[optB88-vdW] BaCu2GeS4 (P3121), -0.8% isotropic strain within the (0001) plane: computed band gap = 1.3 eV [expt.: unstrained BaCu2GeS4 (P3121): band gap 2.49 eV (UV-vis diffuse reflectance)]
[DFT (PBEsol)] Li3TaTe4 (P-43m): average volume per atom = 35 Å^3/atom
[r2SCAN meta-GGA] Bi2VSbO8 (I-4), at a pressure of 10 GPa (remark: without LO-TO splitting): highest phonon wavenumber at q = 0 (without LO–TO splitting) = 812 cm-1
[HSE06 hybrid DFT] CaMg5As4 (P-3m1), -1.5% biaxial strain in the (10-10) plane: average volume per atom = 22 Å^3/atom
[DFT (PBEsol)] WTi3C4 (Pmm2): frequency of the lowest Γ-point optical mode (negative values denote imaginary frequencies) = -51.39 cm-1
[PET-OMat-S (machine-learned potential)] TiAg (Pmma), -1.2% isotropic strain within the (010) plane: frequency of the lowest Γ-point optical mode (negative values denote imaginary frequencies) = 94.38 cm-1
[PET-MAD-S 1.6 (machine-learned potential)] Mg2Pd3Sb (P-3m1), -2.4% isotropic strain within the (0001) plane (remark: without LO-TO splitting): highest phonon wavenumber at q = 0 (without LO–TO splitting) = 275 cm-1
[DFT (PBEsol)] MgZnGeS4 (I-4), under uniaxial strain of -1.2% in the [110] direction: E(ε) − E(0) = 0.603 meV per atom, stress along the uniaxial loading direction (positive for tension) = -0.765 GPa
[r2SCAN meta-GGA] Sc2HfPt2 (P-3m1): ρ × λ parallel to the c axis = 26.73 10⁻¹⁶ Ω m²
[DFT (PBEsol)] alpha-titanium (P63/mmc), under uniaxial strain of -2.4% in the [1-100] direction: computed band gap = 0.0 eV [expt.: unstrained Ti (P63/mmc): band gap 0 eV (a metal, no gap)]
[r2SCAN+rVV10] Zn2SnPbSb4 (I-4): average volume per atom = 32 Å^3/atom
[DFT (PBEsol)] Ba2Ag2In (Immm): longitudinal acoustic velocity (polycrystalline average) = 2.912 km/s, speed of sound (shear waves, polycrystal) = 1.512 km/s, θ_D from the mean sound velocity = 162.4 K